| Compound | Space group | Method | Result | measured |
|---|---|---|---|---|
| PbZn2SnSe4 | Pmmm | r2SCAN meta-GGA | calculated density 6.740 g/cm3; mean nearest-neighbor separation 2.855 Å; cell parameter a 4.065 Å; b lattice parameter 5.739 Å; lattice parameter c 8.157 Å; avg. NN distance at the Se site (6 neighbors) 2.876 Å | - |
| As4Mg2SiSn | I-42m, #121 | r2SCAN meta-GGA | calculated density 4.062 g/cm3; mean nearest-neighbor separation 2.459 Å; cell parameter a 5.769 Å; lattice parameter c 12.16 Å; avg. NN distance at the Mg site (4 neighbors) 2.582 Å | - |
| Hg8Se3Te5 | P3m1, #156 | r2SCAN meta-GGA | calculated density 7.708 g/cm3; mean nearest-neighbor separation 2.756 Å; cell parameter a 4.549 Å; lattice parameter c 29.81 Å; avg. NN distance at the Hg site (4 neighbors) 2.790 Å | - |
| OSb3Se3 | P6_3/m, #176 | r2SCAN meta-GGA | calculated density 5.522 g/cm3; mean nearest-neighbor separation 2.411 Å; cell parameter a 8.483 Å; lattice parameter c 5.966 Å; mean first-shell distance ⟨R⟩ for the Sb site 2.119 Å | - |
| HfNb5WN7 | I4mm | r2SCAN meta-GGA | calculated density 10.15 g/cm3; mean nearest-neighbor separation 2.194 Å; cell parameter a 3.088 Å; lattice parameter c 31.75 Å; avg. NN distance at the W site (6 neighbors) 2.213 Å | - |
| InNiY | P6_3/mmc, #194 | r2SCAN meta-GGA | calculated density 7.061 g/cm3; mean nearest-neighbor separation 2.803 Å; cell parameter a 4.562 Å; lattice parameter c 6.848 Å; d_min(Ni–any atom) 2.634 Å | - |
| Co6FePt | Cmmm, #65 | DFT (PBEsol) | calculated density 11.19 g/cm3; mean nearest-neighbor separation 2.454 Å; cell parameter a 5.069 Å; b lattice parameter 13.89 Å; lattice parameter c 2.550 Å; avg. NN distance at the Pt site (12 neighbors) 2.571 Å | - |
| CdS5Sn4 | I4/mmm, #139 | r2SCAN meta-GGA | calculated density 5.001 g/cm3; mean nearest-neighbor separation 2.623 Å; cell parameter a 4.094 Å; lattice parameter c 29.62 Å; avg. NN distance at the S site (6 neighbors) 2.919 Å | - |
| BrCrS | Pmmn, #59 | rev-vdW-DF2 | calculated density 4.115 g/cm3; mean nearest-neighbor separation 2.422 Å; cell parameter a 3.521 Å; b lattice parameter 4.707 Å; lattice parameter c 7.985 Å; avg. NN distance at the Br site (2 neighbors) 2.507 Å | density = 4.099 g/cm³ (single crystal, 294 K, X-ray density, single-crystal X-ray diffraction), a = 3.507, b = 4.748, c = 7.934 Å (orthorhombic FeOCl-type, 160 K, Pmnm setting, neutron powder diffraction, on the paper's own axes) |
| Rh3Cu7 | Cm | DFT (PBEsol) | calculated density 10.31 g/cm3; mean nearest-neighbor separation 2.521 Å; cell parameter a 15.50 Å; b lattice parameter 2.614 Å; lattice parameter c 6.166 Å; angle between the a and c axes of the conventional cell 103.8 ° | - |
| AgScSe2 | C2/m, #12 | HSE06 hybrid DFT | calculated density 5.406 g/cm3; mean nearest-neighbor separation 2.644 Å; cell parameter a 15.52 Å; b lattice parameter 3.972 Å; lattice parameter c 6.816 Å; angle between the a and c axes of the conventional cell 114.7 ° | AgScSe2 (orthorhombic, AgErSe2 type, P212121): density = 5.33 g/cm³ (X-ray density) |
| MnPd2 | Fmmm, #69 | DFT (PBEsol) | calculated density 10.53 g/cm3; mean nearest-neighbor separation 2.633 Å; cell parameter a 3.909 Å; b lattice parameter 3.911 Å; lattice parameter c 11.05 Å; avg. NN distance at the Mn site (12 neighbors) 2.677 Å | - |